When GaP (F-43m) is measured, the volume is 20.24 Å³/atom (diffraction). Calculations on gallium monophosphide with PBEsol+D3(BJ) yield a V/N of 20.1 Å³ per atom.
Measurements on TiSe (Pnma) find a volume of 17.56 Å³/atom (diffraction). Calculations on orthorhombic titanium(II) selenide [No. 62] with r2SCAN meta-GGA yield a V/N of 17.5 Å³ per atom.
Calculations on pyrite-type SiN2 (+1.2% biaxial strain in the (001) plane) with r2SCAN meta-GGA yield a V/N of 7.4 Å³ per atom.
Calculations on monoclinic Ca3CoC4 [No. 12] with HSE06 hybrid DFT yield a V/N of 15.3 Å³ per atom.
With PBEsol+D3(BJ), we obtain for Cs3H2F [Immm] (+1.5% biaxial strain in the (001) plane) a V/N of 27.6 Å³ per atom.
With r2SCAN meta-GGA, we obtain for Pd2AuZn3 [P4/mmm] (at 2.5 GPa) a V/N of 14.3 Å³ per atom.
Calculations on hexagonal Hf2ZnN [No. 194] with vdW-DF-cx yield a V/N of 15.3 Å³ per atom.
Calculations on monoclinic Ca2ZnIn3 [No. 8] with DFT (PBEsol) yield a V/N of 24.7 Å³ per atom.